Simulation summary

We ran vdW-DF-cx on AgINi2O6 (R3, No. 146) (remark: not the ground state) and found that its magnetic moment is 0.4 μB per atom.
We ran r2SCAN+D3(BJ) on C5H5FBrN (P21/m) (at 1.5 GPa) and found that its electron effective mass is 1.85 electron masses.
We ran DFT-r2SCAN on HfMgN2 (I4_1/amd, No. 141) and found that its theoretical smallest direct gap is 1.246 eV.
We ran AM05 on ordered Cd0.5Hg0.5S0.5Se0.5 (P3m1, No. 156) and found that its theoretical band gap is 0.0 eV.
We ran DFT-HSE06 on AgAl3NiPtZr3 (P-62m, No. 189) and found that its theoretical band gap is 0.0 eV.
When Pb2SnZnTe4 (P4/mmm) is calculated with PET-MAD-S 1.6 (machine-learned potential), the bulk modulus is 40 GPa.
We ran DFT-r2SCAN on PPt5Ti (P4/mmm, No. 123) ((001)-plane biaxial strain: +2%) and found that its volume is 16 Å³ per atom.
When Ag2HgS4Si (Pmn2_1, No. 31) is calculated with DFT-r2SCAN, the formation energy is -0.4 eV per atom.
When Ag2CuAlTe4 (I-4) is calculated with PET-MAD-S 1.6 (machine-learned potential), the elastic constant C44 is 12.33 GPa, the Poisson's ratio (Hill average) is 0.415, the longitudinal speed of sound in a polycrystal is 3.220 km/s, the transverse speed of sound in a polycrystal is 1.228 km/s and the elastic Debye temperature is 134.7 K.
When tantalum heminitride (P-31m, No. 162) (uniaxially strained by -2.4% along [1-100]) is calculated with DFT-PBEsol, the volume is 13 Å³ per atom.
When HgO7V2Zn (C2, No. 5) (C2 ordering, 100% unlike pairs) is calculated with DFT-HSE06, the theoretical band gap is 3.4 eV.
When S4Te3Y4 (C2/m, No. 12) is calculated with M06-HF, the theoretical band gap is 7.0 eV.
We ran rMGGAC on 2H-niobium(IV) sulfide (uniaxially strained by +2% along [11-20]) and found that its density of states within about 0.2 eV of the Fermi level is 0.911 states/eV per atom.
We ran DFT-r2SCAN on Ag2BiCl4S2Sb (Amm2, No. 38) and found that its hole mass (harmonic mean over directions) is 0.965 m_e.
When Ir2Nb (P6/mmm, No. 191) is calculated with BLYP (remark: without LO-TO splitting), the highest zone-center phonon is 179 cm⁻¹.
When Ag2F3LiMoO3 (R3, No. 146) is calculated with PET-OMat-S (machine-learned potential) (remark: without LO-TO splitting), the highest zone-center phonon is 803 cm⁻¹.
When Mn3Se6V (R-3, No. 148) is calculated with OFR2, the density of states within about 0.2 eV of the Fermi level is 0.535 states/eV per atom, the spin polarisation near the Fermi level is 96.71 % and the largest spin moment on one atom is 4.006 μB.
When Co3NiRu (R3m, No. 160) is calculated with DFT-r2SCAN, the density of states within about 0.2 eV of the Fermi level is 0.963 states/eV per atom, the spin polarisation near the Fermi level is -28.57 % and the largest spin moment on one atom is 1.906 μB.
We ran PET-OMat-S (machine-learned potential) on CoPt3 (I4/mmm, No. 139) and found that its volume is 15 Å³ per atom. Experimentally, CoPt3 (Pm-3m) has a volume of 14.06 Å³/atom (diffraction).
We ran LDA (VWN) on Al2Mn3Si (Cmmm, No. 65) (constrained to the Mn3Al2Ge lattice) and found that its density of states within about 0.2 eV of the Fermi level is 0.610 states/eV per atom, its spin polarisation near the Fermi level is -39.15 % and its largest spin moment on one atom is 2.076 μB.
We ran DFT-HSE06 on AsBa2BiZn (P2_1/m, No. 11) ((010)-plane biaxial strain: -2%) and found that its theoretical smallest direct gap is 0.791 eV, its energy relative to the unstrained cell is 5.064 meV/atom and its mean in-plane stress, positive in tension is -1.109 GPa.
We ran MACE-MPA-0 (machine-learned potential) on HfRu5Si4 (P4/mmm) and found that its elastic constant C44 is 71.07 GPa, its Poisson's ratio (Hill average) is 0.329, its longitudinal speed of sound in a polycrystal is 6.195 km/s, its transverse speed of sound in a polycrystal is 3.126 km/s and its elastic Debye temperature is 438.4 K.
We ran DFT-PBEsol on HfTa (Pm-3m, No. 221) ((001)-plane biaxial strain: -1.5%) (remark: doubtful) and found that its energy relative to the unstrained cell is 0.305 meV/atom.
We ran PBEsol+DMFT on Au3La4Ru (Pmm2, No. 25) and found that its theoretical band gap is 0.0 eV.